DFT (r2SCAN) run on WZn2Ga (space group No. 123) finished: cell volume per atom = 14.3 Å³ per atom
DFT (LDA) run on BaSrHf2O6 (space group R3) finished: cell volume per atom = 14.7 Å³ per atom
r2SCAN+D4 run on SrP4 (space group No. 14) finished: cell volume per atom = 25.1 Å³ per atom
DFT (LDA) run on ordered GaP0.75As0.25 (space group No. 166) finished: cell volume per atom = 16.8 Å³ per atom
DFT (r2SCAN) run on ordered Cd0.25Zn0.75O (space group No. 160) finished: cell volume per atom = 12.8 Å³ per atom
DFT-PBEsol run on Ag5Sn (space group No. 189) finished: cell volume per atom = 17.6 Å³ per atom
DFT (r2SCAN) run on ThOsH6 (space group No. 166), at 2 GPa finished: cell volume per atom = 8.5 Å³ per atom
DFT (r2SCAN) run on HgBiOTe (space group No. 67), at 1.5 GPa finished: cell volume per atom = 23.3 Å³ per atom
AM05 run on ordered Cd0.25Zn0.75Te0.25Se0.75 (space group No. 6) finished: cell volume per atom = 25.4 Å³ per atom
hybrid DFT (HSE06) run on Ca2Pt2Cd (space group No. 12) finished: cell volume per atom = 22.6 Å³ per atom
GFN1-xTB (tight binding) run on ordered InAs0.25P0.75 (space group No. 8) finished: cell volume per atom = 26.9 Å³ per atom
DFT (LDA) run on ScInNb2S8 (space group No. 3) finished: cell volume per atom = 20.0 Å³ per atom
PET-OMAD-S (machine-learned potential) run on cubic antiperovskite Ca3SnO finished: cell volume per atom = 21.7 Å³ per atom; vs expt.: volume = 22.59 Å³/atom (diffraction)
GFN1-xTB (tight binding) run on NbTi5C6 (space group No. 164), [0001] axis strained uniaxially by -1.5% finished: cell volume per atom = 9.3 Å³ per atom
HSEsol run on RbTaAs2 (space group No. 122) finished: cell volume per atom = 34.8 Å³ per atom
r2SCAN+SOC run on VHfMoC3 (space group P-3m1) finished: cell volume per atom = 10.5 Å³ per atom
hybrid DFT (HSE06) run on YScAu2Ge2 (space group P3m1), +1.6% biaxial strain in the (0001) plane finished: cell volume per atom = 20.1 Å³ per atom
DFT (LDA) run on NbMo2 (space group No. 123) finished: cell volume per atom = 15.6 Å³ per atom
PET-OMat-S+D3(BJ) (machine-learned potential) run on NbTe2Br2 (space group No. 2), under biaxial strain of +1.5% in the (001) plane finished: cell volume per atom = 28.8 Å³ per atom
DFT (r2SCAN) run on CuAu-ordered CuInSe2 finished: cell volume per atom = 24.6 Å³ per atom; vs expt.: CuInSe2 (I-42d): volume = 24.30 Å³/atom (293 K, diffraction)
SOGGA11 run on TiCu2 (space group No. 227) finished: cell volume per atom = 14.9 Å³ per atom
DFT-PBEsol run on ZnTiF6 (space group No. 225), under biaxial strain of +3% in the (001) plane finished: cell volume per atom = 15.3 Å³ per atom
r2SCAN-L run on In2GaBSb2P2 (space group No. 25) finished: cell volume per atom = 24.5 Å³ per atom
r2SCAN+D3(BJ) run on Sr2SnI6 (space group C2/m) finished: cell volume per atom = 44.5 Å³ per atom